* ordered WS1.5Se0.5 (Cm), biaxial ε_∥ = -1%, (100) plane: PBE0 theoretical min. direct gap 2.659 eV
* Be4TeO7 (F-43m), -1.5% biaxial strain parallel to (111), zero out-of-plane strain: GGA-PBEsol m_h* (harmonic average over directions) 1.417 m_0, E_strain 6.797 meV atom⁻¹, direction-averaged in-plane stress σ_ip (positive for tension) -7.681 GPa
* InAlS3 (R-3): mBJ conduction-band effective mass 0.21 m_0
* PbZnTe2 (P3m1): PET-OMat-S+D3(BJ) (machine-learned potential) ΔH_f -0.24 eV atom⁻¹
* fluorite hafnium dioxide: LDA conduction-band effective mass 0.78 m_0
* HgI (F-43m): rev-vdW-DF2 cell volume per atom 46.8 Å3/atom; vs experiment: HgI (I4/mmm): volume = 35.39 Å³/atom (diffraction)
* Fe6PtGa (P4/mmm): PET-OMat-S (machine-learned potential) ΔH_f -0.10 eV atom⁻¹
* NbMoSe4 (P-6m2), biaxial ε_∥ = -3.6%, (0001) plane: GFN1-xTB (tight binding) (remark: doubtful: it relaxed to a cell whose proportions differ from the given one's by over 8%) density of electronic states g(E) within roughly 0.2 eV on either side of the Fermi level 0.798 states/eV per atom, E_strain 20.95 meV atom⁻¹, direction-averaged in-plane stress σ_ip (positive for tension) -5.206 GPa